Computed values

formula & symmetry & system & measured & method & remark & volume [Å³ per atom] \\
\hline
rhombohedral Au$_2$Ag$_2$SnSb & R3m & - & - & DFT-LDA & - & 21.8 \\
orthorhombic zirconium germanate (ZrGeO$_4$) & Cmmm & - & ZrGeO4 (I41/a): volume 10.41 Å³/atom (diffraction) & r²SCAN & - & 11.1 \\
Ta2V3Nb & R-3m & - & - & OFR2 & - & 15.6 \\
tetragonal ScAl$_4$Sb$_5$ & I-4 & - & - & HSE & - & 30.7 \\
omega-phase niobium & - & - & Nb (Im-3m): volume 17.98 Å³/atom (diffraction) & HSEsol & - & 17.8 \\
rhombohedral GeCd$_2$Zn$_3$O$_6$ & R3 & - & - & r²SCAN & - & 13.5 \\
Mg5Au & P4/mmm & - & - & DFT-LDA & - & 20.2 \\
cubic Sn$_3$As$_4$ & P-43m & - & - & rev-vdW-DF2 & - & 28.9 \\
hexagonal TaAg$_3$ & P-6m2 & - & - & GGA-PBEsol & - & 16.9 \\
HgZn4S2Se3 & R3m & - & - & SG4 & - & 22.3 \\
rhombohedral BiAlF$_6$ & R-3 & 8 GPa & - & HSE & - & 12.0 \\
rhombohedral Al$_2$B & R-3m & - & - & r²SCAN & - & 12.6 \\
gallium antimonide (GaSb) & - & +3% (110) biaxial strain & - & PET-OMat-S+D3(BJ) (machine-learned potential) & - & 30.1 \\
orthorhombic PtPd$_5$ & Cmmm & - & - & SevenNet-l3i5 (machine-learned potential) & - & 15.4 \\
alpha-TiPt & - & - & TiPt (Pm-3m): volume 16.26 Å³/atom (diffraction) & SCAN+rVV10 & - & 15.0 \\
In2PtAg & P4/mmm & - & - & SevenNet-l3i5 (machine-learned potential) & doubtful: it relaxed to a cell whose proportions differ from the given one's by over 8% & 19.2 \\
rhombohedral ScY$_2$AlN$_4$ & R-3m & - & - & GGA-PBEsol & - & 12.0 \\
tetragonal GaMoO$_4$F & P4/nmm & 12 GPa & - & HSE12s & - & 11.8 \\
rhombohedral CdZnIn$_4$O$_8$ & R3m & +0.8% (0001) biaxial strain & - & AM05 & - & 13.7 \\
tetragonal Sr$_3$Sc$_2$O$_5$S & P4/mmm & +1.5% (001) biaxial strain & - & r²SCAN & - & 16.5 \\
trigonal InGa$_3$Sb$_2$As$_2$ & P3m1 & - & - & PET-OMat-S (machine-learned potential) & - & 28.4 \\
tetragonal Ir$_3$Si & I4/mcm & - & - & GGA-PBEsol & - & 13.6 \\
orthorhombic CdHg$_2$Zn$_3$Te$_6$ & Pmm2 & - & - & PET-OMat-S+D3(BJ) (machine-learned potential) & - & 31.4 \\
tetragonal Ni$_6$AlSi & P4/mmm & - & - & optB88-vdW & - & 11.0 \\
Zr3Ag3Cu2 & P-62m & - & - & EAM (force field) & doubtful: it relaxed to a cell whose proportions differ from the given one's by over 8% & 17.9 \\
tetragonal Pt$_6$InSi & P4/mmm & - & - & GGA-PBEsol & - & 15.1 \\
hexagonal calcium selenide (CaSe) & P6$_3$/mmc & - & - & SevenNet-l3i5 (machine-learned potential) & - & 27.0 \\
monoclinic Mg$_3$ZnO$_2$S$_2$ & C2 & - & - & DFT-LDA & - & 15.8 \\
HfZrO4 & Cmmm & +1% biaxial strain in the (100) plane & - & GGA-PBEsol & - & 12.8 \\
orthorhombic Ga$_2$TaAsO$_8$ & Cmmm & -2.4% (010) biaxial strain & - & DFT-LDA & - & 9.7 \\
tetragonal MgGa$_2$SiN$_4$ & I-42m & - & - & GGA-PBEsol & - & 11.0 \\
trigonal Ga$_4$N$_3$As & P3m1 & uniaxially strained by +1.5% along [1-100] & - & PET-MAD-S 1.6 (machine-learned potential) & - & 13.8 \\